GaSc2BN4 [Pm]
functional: PBEsol
ΔHf: -1.17 eV/atom

GeSi₁₁ [P3m1, #156]
functional: SevenNet-l3i5 (machine-learned potential)
ΔHf: 0.01 eV/atom

Sc2In2BN5 [Cm]
functional: PBEsol
ΔHf: -0.67 eV/atom

brownmillerite Fe₂O₅Sr₂ [Ima2, #46], ferromagnetic
functional: PBEsol
ΔHf: -2.07 eV/atom
expt.: Fe2O5Sr2 (Ima2): formation enthalpy = -2.455 eV/atom (298 K)

zirconium silicate [P2₁, #4]
functional: r²SCAN
remark: doubtful: it includes the strain energy of another functional's geometry
ΔHf: -3.26 eV/atom
expt.: ZrSiO4 (I41/amd): formation enthalpy = -2024 kJ/mol (298 K, NIST-JANAF thermochemical tables)

Rb₄S₄Sn [P4̄3m, #215]
functional: rSCAN
remark: doubtful: it includes the strain energy of another functional's geometry
ΔHf: -1.13 eV/atom

La₄Mn₃RuSi₄ [Pmm2, #25]
functional: PW91
remark: doubtful: it includes the strain energy of another functional's geometry
ΔHf: -0.54 eV/atom

CaPtO3 [Cmcm]
functional: LDA
ΔHf: -2.09 eV/atom

ZnSiCS [P3m1]
functional: RPBE
ΔHf: -0.08 eV/atom

MgZn2O3 [P3m1], P3m1 order with 17% unlike pairs
functional: PBE
ΔHf: -1.85 eV/atom

C₆Mo₃TaW₂ [P3m1, #156]
functional: MACE-MPA-0 (machine-learned potential)
ΔHf: -0.13 eV/atom

CuF₄In [Cmmm, #65]
functional: PBE
ΔHf: -1.91 eV/atom

stishovite (SiO2) [P42/mnm]
functional: PBEsol
ΔHf: -2.78 eV/atom
expt.: formation enthalpy = -874.4 kJ/mol (stishovite, 298 K)

V6Ga2Si3 [Ibam]
functional: PBE
ΔHf: -0.39 eV/atom

aluminum arsenate [P3₁21, #152]
functional: PBEsol
remark: doubtful: it includes the strain energy of another functional's geometry
ΔHf: -1.81 eV/atom
expt.: formation enthalpy = -1431.1 kJ/mol (298.15 K)

B₅InN₃P₃ [Amm2, #38]
functional: LDA
remark: doubtful: it includes the strain energy of another functional's geometry
ΔHf: -0.12 eV/atom

PtAg2H2 [Immm]
functional: PET-MAD-S 1.6 (machine-learned potential)
ΔHf: 0.08 eV/atom

AgBiF₄ [Cmmm, #65]
functional: PBEsol
ΔHf: -1.83 eV/atom

TaMnRuAl [F-43m]
functional: RPBE
ΔHf: -0.46 eV/atom

VHf2NbO8 [Cmm2]
functional: LDA
ΔHf: -3.42 eV/atom

Ag₄CGeS₆ [Cm, #8]
functional: RPBE
ΔHf: -0.02 eV/atom

LiNb₂O₆Rb [R3, #146]
functional: r²SCAN
remark: doubtful: it includes the strain energy of another functional's geometry
ΔHf: -2.78 eV/atom

NbO₆Pb₂Sc [Pmm2, #25]
functional: PBEsol
remark: doubtful: it includes the strain energy of another functional's geometry
ΔHf: -2.34 eV/atom

COZr₆ [P312, #149]
functional: PBE
remark: doubtful: it includes the strain energy of another functional's geometry
ΔHf: -0.93 eV/atom